At the r2SCAN+U level, the (110) surface of HfVO4 [C2/m] (ending in O over O and V, from the bulk band edges) shows a valence band maximum below the vacuum level of 5.8 eV. According to DFT (r2SCAN), BiMg₂MnO₆(21̄1̄3) surface [#146] (Bi termination above 2 O, from the bulk band edges) has a valence band maximum below the vacuum level of 4.2 eV. According to r2SCAN+rVV10, the (0001) surface of Ba3V2Se8 [R-3m] (ending in Ba over 3 Se, from the bulk band edges) has a valence band maximum below the vacuum level of 4.0 eV. At the hybrid DFT (HSE06) level, the (001) surface of CaCoN3 [C2/m] (ending in N over N, from the bulk band edges) shows a valence band maximum below the vacuum level of 4.8 eV. At the r2SCAN+rVV10 level, orthorhombic lead dichloride(100) surface (Cl termination above Pb and Cl, from the bulk band edges) shows a valence band maximum below the vacuum level of 7.6 eV. According to DFT (r2SCAN), kesterite-type copper magnesium tin selenide(001) surface (Sn (out of CuSn) termination above 2 Se, from the bulk band edges) has a valence band maximum below the vacuum level of 5.1 eV. At the DFT (r2SCAN) level, the (100) surface of LaTa3O9 [Pnma] (ending in Ta2O3 over O, from the bulk band edges) shows a valence band maximum below the vacuum level of 6.1 eV. According to DFT (r2SCAN), anatase titanium(IV) oxide(101) surface (O termination above Ti, from the bulk band edges) has a valence band maximum below the vacuum level of 7.6 eV. Experimentally, it has an ionisation energy of 8.07 eV ((101) face, photoelectron spectroscopy).